Computed values

WC gives In₃As₂P (space group Cmc2₁) a theoretical electronic band gap of 0.0 eV. In experiments on In3As2P (alloy, F-43m), the band gap is 0.7 eV (0 K, transmission edge and photoluminescence).

PBE+D3(BJ) gives rhombohedral BiI₃ a theoretical electronic band gap of 2.4 eV. Experimentally, BiI3 (R-3) has a band gap of 1.7 eV (direct).

HSE06@PBE gives the (11-20) face of NaYS₂ (sodium yttrium sulfide) (space group R-3m) (8.0 Å film) a theoretical electronic band gap of 3.6 eV. Experimentally, NaYS2 (R-3m) has a band gap of 4.01 eV (doped, band edge in photoluminescence excitation).

optB88-vdW gives CdPbSeTe (space group P3m1) a theoretical electronic band gap of 0.6 eV.

HSE06 predicts that BiSbSTe2 (space group R3m) has a theoretical electronic band gap of 0.8 eV.

PBE predicts that the (11-20) face of YInP₂ (yttrium indium phosphide) (space group R-3m) (8.0 Å film) has a theoretical electronic band gap of 0.4 eV.

HSE06 predicts that an atomically thin sheet of VCrBr₃Cl₃ has a theoretical electronic band gap of 2.7 eV.

PBEsol+D3(BJ) gives ordered SnS₁.₅Se₀.₅ (space group Cm) a theoretical electronic band gap of 1.0 eV.

r2SCAN gives a film with its surfaces parallel to the (010) planes of InI (indium iodide) (about 12 Å thick, with Tl for the outermost In) a theoretical electronic band gap of 1.5 eV.

PBE+D3(BJ) gives SnSSe (space group Cm) a theoretical electronic band gap of 0.7 eV. As measured, SnSSe (alloy, P-3m1) has a band gap of 1.59 eV (nanostructure, diffuse reflectance).

r2SCAN predicts that the (110) surface of SnGeTe2 (space group P4/mmm) (9.2 Å film) has a theoretical electronic band gap of 0.0 eV.

PBEsol predicts that α-Ge(111) surface (10.0 Å film, hydrogen-capped) has a theoretical electronic band gap of 0.3 eV.

HSE06@PBE gives ordered Sn₀.₅Ge₀.₅O₂ (space group P-42₁m) a theoretical electronic band gap of 2.9 eV.

LDA gives CoNiGeSi(010) surface (space group P2₁/m) (8.1 Å film) a theoretical electronic band gap of 0.0 eV.

HSE06@PBE gives Li2ZrMoO6 (space group R-3) a theoretical electronic band gap of 4.0 eV.

PBEsol+D3 gives LiAlO2 (space group P41212) a theoretical electronic band gap of 4.5 eV.